Formula; Symmetry; Case; Method; Remark; Average volume per atom [Å^3/atom]; experimental value
CdZnS2; R3m; -; MACE-MPA-0 (machine-learned potential); -; 23.1; -
trigonal PtTi3S3Se5; No. 156; -; vdW-DF2; -; 23.7; -
half-Heusler PdScSb; No. 216; -; r2SCAN; -; 21.3; -
tetragonal Ag2KSbSe4; No. 121; -; HSE06; -; 29.7; -
trigonal ordered In0.75Al0.25Sb; No. 156; -; HISS+SOC; -; 33.0; -
hexagonal ZnPdCa2P2; No. 187; -; MS1; -; 20.4; -
monoclinic ordered Ba1.5Sr0.5Ag2Se3; No. 8; biaxially strained by -0.5% in the (100) plane; PET-OMat-S (machine-learned potential); -; 28.4; -
Ca2AgO6I; R3; +3% uniaxial strain along [1-100]; MACE-MPA-0+D3(BJ) (machine-learned potential); -; 14.3; -
InGa2Al2As5; I-4m2; +3% uniaxial strain along [110]; r2SCAN; -; 24.2; -
orthorhombic ordered HgS0.5Se0.25Te0.25; No. 38; -; vdW-DF-C09; -; 27.9; -
tetragonal Al2SiTe; No. 122; -; PET-OMAD-S (machine-learned potential); -; 26.1; -
monoclinic TaSn2Se4Te2; No. 12; -; rVV10; -; 28.3; -
triclinic Cu2TlCsBr3Cl; No. 1; -; r2SCAN+SOC; -; 34.0; -
tetragonal InAuPt2; No. 123; -; PBEsol; -; 16.4; -
cubic Rh7Ti; No. 225; biaxially strained by +3% in the (001) plane; LDA; -; 13.7; -
orthorhombic ordered Si0.5Ge0.5; No. 69; biaxially strained by -1.5% in the (001) plane; AM05; -; 22.4; -
hexagonal In3Rh2Sc3; No. 189; -; PET-OMAD-S (machine-learned potential); -; 19.2; -
LiAlSnS4; I-4; -; r2SCAN+SOC; -; 23.4; -
tetragonal SnVZr; No. 129; -; HSE12s; -; 19.3; -
tetragonal HgBa2P2; No. 139; -; r2SCAN0; -; 35.5; -
monoclinic W3Ta2Zr; No. 10; -; MACE-MPA-0 (machine-learned potential); -; 17.5; -
α-cristobalite GeO2; -; -; AM05; -; 15.5; GeO2 (P42/mnm): volume = 9.26 Å³/atom (diffraction)
orthorhombic ordered Sn0.5Ge2.5C; No. 35; pressurized to 8 GPa; PET-OMat-S (machine-learned potential); doubtful: it relaxed to a cell whose proportions differ from the given one's by over 8%; 17.2; -
Zn2TiO4; Imma; -; PBEsol+U; -; 10.9; Zn2TiO4 (P4322): volume = 10.81 Å³/atom (diffraction)